Simulation summary

When cubic Laves phase LuAl2 [Fd-3m] (+1.5% (001) biaxial strain, out-of-plane dimension fixed) is calculated with revPBE, the calculated VBM–CBM gap is 0.00 eV. When unstrained LuAl2 (Fd-3m) is measured, the band gap is 0 eV (a metal, no gap).
When Cu2GaAlO4 [C2/m] is calculated with GW (G0W0@PBE), the calculated VBM–CBM gap is 2.58 eV. Experiment gives CuAl0.5Ga0.5O2 (alloy, R-3m) a band gap of 2.84 eV (optical absorption).
We ran HSE on Na2CaZrO4 [P1] and found that its calculated VBM–CBM gap is 5.01 eV.
When Hf3S4Se2 [P-3m1] is calculated with optB88-vdW, the calculated VBM–CBM gap is 0.18 eV.
We ran HSE06@PBE on cubic AlN [F-43m] (+1.6% (110) biaxial strain) and found that its calculated VBM–CBM gap is 4.46 eV. Measurements on unstrained AlN (zincblende, F-43m) find a band gap of 5.34 eV.
When alpha-quartz SiO2 [P3121] (-1.5% biaxial strain in the (0001) plane) is calculated with HSE, the calculated VBM–CBM gap is 7.51 eV. As measured, unstrained SiO2 (hexagonal, P3121) has a band gap of 8.9 eV (direct).
We ran LAK on VIr2NbO8 [Imm2] and found that its calculated VBM–CBM gap is 0.30 eV.
We ran r²SCAN on a sheet of NbSTe (on the lattice of PtSTe) and found that its calculated VBM–CBM gap is 0.00 eV.
We ran GGA-PBEsol on La3YO6 [Pm] and found that its calculated VBM–CBM gap is 3.75 eV.
We ran GW (G0W0@PBE) on FeSi-type RuSi [P213] (+1.5% biaxial strain in the (001) plane) (remark: doubtful: the step to a band edge, which was taken from another method's bands, may not hold here) and found that its calculated VBM–CBM gap is 0.29 eV. Measurements on unstrained RuSi (P213) find a band gap of 0.31 eV (activated resistivity).
When TaNbRu2 [I4/mmm] is calculated with LDA, the calculated VBM–CBM gap is 0.00 eV.
When HfTi2VSi4 [Pmm2] is calculated with revTPSS, the calculated VBM–CBM gap is 0.00 eV.
When monoclinic HfO2 (+1.2% (001) biaxial strain) is calculated with HSE06@PBE, the calculated VBM–CBM gap is 5.87 eV. Experiment gives unstrained HfO2 (monoclinic, P21/c) a band gap of 5.7 eV.
We ran HSE06@PBE on Al6N5P [Cm] and found that its calculated VBM–CBM gap is 1.49 eV.
We ran r²SCAN on Li2TaNbO6 [R3] (100% unlike-species pairs, R3 ordering) and found that its calculated VBM–CBM gap is 3.95 eV.
We ran PBE+D3(BJ) on Mo2TeS3 [Cm] (+3% uniaxial strain along [001]) and found that its calculated VBM–CBM gap is 0.52 eV.